Computed values

r2SCAN meta-GGA predicts that ordered ZnSe0.8S0.2 (space group I-4) has an ε∞ (r2SCAN) of 6.20.

r²SCAN+rVV10 gives Pd2S3 (space group Cmcm) a calculated Eg of 0.36 eV.

r²SCAN+rVV10 gives ordered ZnGeSb0.5As1.5 (space group C2) a ρ_calc of 5.47 g/cc, an energy above the convex hull of competing phases of 21 meV atom⁻¹ and a cohesive energy Ec of 3.08 eV/atom.

HSE06 hybrid DFT gives BaZnSbF (space group P4/nmm) a calculated Eg of 0.11 eV.

r2SCAN meta-GGA gives Ni2ErB (space group P6222) a formation energy from the elements of -0.56 eV/atom.

r²SCAN+rVV10 gives SnNi2(10-12) surface (space group P63/mmc) (spin polarization neglected) a workfunction of 4.48 eV.

r2SCAN meta-GGA gives ZrY5N6 (space group C2/m) a formation energy from the elements of -1.98 eV/atom.

r2SCAN meta-GGA gives Mo2Y5O12 (space group C2/m) an elongation of the crystal's equilibrium form of 1.29, an equilibrium morphology flatness of 1.21, a Wulff area fraction of the main facet family of 52 %, an average surface energy γ_avg of the Wulff particle of 1.22 J m-2, a formation energy at a particle size of 5 nm of -3.216 eV/atom and a particle sphericity from the Wulff construction of 0.89.

r2SCAN meta-GGA gives perovskite potassium magnesium fluoride(210) surface (space group Pm-3m) a surface energy of 0.84 J m-2.

r2SCAN meta-GGA gives Nb2TiO6(12-31) surface (space group P321) a surface energy of 1.15 J m-2.

r2SCAN meta-GGA predicts that SrSc2S4 (space group Pnma) has a ρ_calc of 3.34 g/cc, an energy above the convex hull of competing phases of -39 meV atom⁻¹ and a cohesive energy Ec of 5.41 eV/atom.

HSE06 hybrid DFT predicts that Mo2Cu3O9 (space group P-1) has a volume of 14.1 Å³/atom. As measured, Mo2Cu3O9 (Pna21) has a volume of 13.74 Å³/atom (diffraction).

r2SCAN meta-GGA gives Ba4AgAuO6 (space group Cmcm) a volume of 18.3 Å³/atom. In the lab, it shows a volume of 18.22 Å³/atom (diffraction).

r2SCAN meta-GGA gives the (100) surface of CrTaO4 (space group I41md) an E_vac − E_VBM of 6.49 eV.

r2SCAN meta-GGA predicts that Mg2Sc2Y (space group I4/mmm) has a formation energy from the elements of -0.04 eV/atom.

GGA-PBEsol gives PtAs (space group P-3m1) a bulk modulus of 134 GPa.

r2SCAN meta-GGA gives melilite-type CuBa2Ge2O7 a bulk modulus of 83 GPa.

r²SCANh predicts that Zn7SnO16 (space group R-3) has a calculated Eg of 2.79 eV.

r2SCAN meta-GGA predicts that Cu4Ce3Ge4 (space group Immm) has a volume of 18.9 Å³/atom.

r2SCAN meta-GGA gives interstitial C in Zr4N (space group Cmce) an E_bind (single C interstitial) of 1.73 eV, a volume occupied by a single inserted C atom of 3.1 Å3 and a net spin moment change of the simulation cell after inserting one carbon atom of 0.00 μ_B.

r²SCAN+rVV10 gives Dy3Se4 (space group I-43d) (remark: 4f levels left out) a calculated Eg of 0.00 eV.

HSE06 hybrid DFT gives SrAg2SiS4 (space group I222) a calculated minimum vertical gap between the valence and conduction bands of 2.14 eV.

r²SCAN+rVV10 predicts that ZnCd2Se3 (space group Imm2) has a ρ_calc of 5.55 g/cc, an energy above the convex hull of competing phases of 7 meV atom⁻¹ and a cohesive energy Ec of 2.82 eV/atom.

r²SCAN+rVV10 predicts that CdI2-type vanadium diiodide has a barrier height for layer gliding of 1.09 meV Å⁻² and an energy barrier for interlayer sliding at the more resistant gap if two exist of 1.09 meV Å⁻².